PET-MAD-S 1.6 (machine-learned potential) predicts that Ti2WMoAl12 (I4/mmm) (under 9 GPa pressure) has an average volume per atom of 14.1 Å^3/atom. PET-OMat-S (machine-learned potential) gives NiAg3In8 (C2) an average volume per atom of 22.2 Å^3/atom. PBEsol gives AgAu2In (F-43m) an average volume per atom of 18.0 Å^3/atom. LDA gives Sr2H2ClBr (P4mm) (ε_[100] = +0.8%, uniaxial) an average volume per atom of 19.2 Å^3/atom. PBEsol gives PdPtAsI (P3m1) an average volume per atom of 20.4 Å^3/atom. In experiments on SrHCl (P4/nmm), the volume is 19.55 Å³/atom (diffraction). PET-OMAD-S (machine-learned potential) gives strontium hydride chloride (P6_3/mmc) an average volume per atom of 19.2 Å^3/atom. revPBE+U+D3(BJ)-ATM predicts that Mg3ZnO4 (R-3m) has an average volume per atom of 9.5 Å^3/atom. PBEsol gives SrTiNi2Sb2 (R3m) an average volume per atom of 20.7 Å^3/atom. LDA gives Pb5SSeTe3 (I4mm) (ε_[001] = +1.6%, uniaxial) an average volume per atom of 30.1 Å^3/atom. In experiments on unstrained Y2GeO5 (C2/c), the volume is 14.09 Å³/atom (300 K, diffraction). PET-OMat-S (machine-learned potential) gives Y2GeO5 (C2/c) (-1.2% biaxial strain in the (100) plane) an average volume per atom of 14.3 Å^3/atom. Experiment gives ZrAg (P4/nmm) a volume of 19.85 Å³/atom (diffraction). r²SCAN predicts that ZrAg (Pm-3m) has an average volume per atom of 20.1 Å^3/atom. LDA gives LiBaBi (P-6m2) an average volume per atom of 31.4 Å^3/atom. PBE+D3(BJ) gives GaB5N4P2 (Cm) an average volume per atom of 12.4 Å^3/atom. Experiment gives SnO2 (P42/mnm) a volume of 11.92 Å³/atom (diffraction). PBE predicts that fluorite-type tin dioxide has an average volume per atom of 11.7 Å^3/atom. PBE predicts that Ba2MnNiO6 (P4/mmm) has an average volume per atom of 12.5 Å^3/atom. PBE+D3(BJ) gives Cd3ZnTe4 (P-43m) an average volume per atom of 32.6 Å^3/atom. MACE-MPA-0 (machine-learned potential) gives CoNi3Si4 (Pm) an average volume per atom of 11.9 Å^3/atom. r²SCAN gives TiSi2GeO8 (P-1) (under 4 GPa pressure) an average volume per atom of 8.7 Å^3/atom. When BaZrO3 (Pm-3m) is measured, the volume is 14.73 Å³/atom (diffraction). rigid-ion Morse (force field) predicts that BaZrO3 (I4/mcm) (remark: doubtful) has an average volume per atom of 14.8 Å^3/atom. PBEsol predicts that RuCoSnAl (P4mm) (under biaxial strain of -1% in the (001) plane) has an average volume per atom of 13.7 Å^3/atom. CHGNet 0.3.0 (machine-learned potential) predicts that PtAgCuAl (Pmmm) (under 9 GPa pressure) has an average volume per atom of 14.0 Å^3/atom. PET-MAD-S 1.6 (machine-learned potential) predicts that Ir4InAlB4 (C2/m) (remark: doubtful: it relaxed to a cell whose proportions differ from the given one's by over 8%) has an average volume per atom of 12.0 Å^3/atom. SevenNet-l3i5 (machine-learned potential) gives MgZnTi2O6 (C2/c) an average volume per atom of 13.2 Å^3/atom. PBE gives HfPtS2Se2 (Imm2) an average volume per atom of 23.1 Å^3/atom. PBE predicts that YV8Fe4 (Fmmm) has an average volume per atom of 13.8 Å^3/atom. Experiment gives unstrained LuN (Fm-3m) a volume of 13.53 Å³/atom (diffraction). PET-OMat-S (machine-learned potential) predicts that LuN (Fm-3m) (-0.8% biaxial strain in the (001) plane) has an average volume per atom of 13.3 Å^3/atom. When unstrained HfSiO4 (I41/amd) is measured, the volume is 10.73 Å³/atom (diffraction). PBEsol predicts that HfSiO4 (F-43m) (-0.8% biaxial strain in the (001) plane) has an average volume per atom of 23.0 Å^3/atom. As measured, SrTiO3 (Pm-3m) has a volume of 11.91 Å³/atom (diffraction). PET-OMat-S (machine-learned potential) gives cubic strontium titanate an average volume per atom of 12.3 Å^3/atom. MACE-MPA-0 (machine-learned potential) predicts that cubic perovskite BaGeO3 (Pm-3m) has an average volume per atom of 12.6 Å^3/atom. When LaNi3 (R-3m) is measured, the volume is 15.56 Å³/atom (diffraction). PBEsol predicts that LaNi3 (R-3m) has an average volume per atom of 14.6 Å^3/atom. Measurements on unstrained AlCu (C2/m) find a volume of 14.03 Å³/atom (diffraction). PBE gives AlCu (P-1) (+2% uniaxial strain along [001]) an average volume per atom of 14.3 Å^3/atom. r2SCAN+SOC predicts that copper(I) vanadate (I-42m) has an average volume per atom of 11.5 Å^3/atom.